Simulation summary

Task: estimate the r2SCAN-L result for ε-Cu<sub>3</sub>Sn (Pmmn) (+1.6% isotropic strain within the (001) plane).
Answer: computed band gap 0.00 eV
When unstrained Cu3Sn (Cmcm) is measured, the band gap is 0 eV (metallic, no gap).

Q: What does DD-r2SCANH give for triclinic ZnGa<sub>2</sub>S<sub>2</sub>Te<sub>2</sub> (P1)?
A: The computed band gap is 2.60 eV.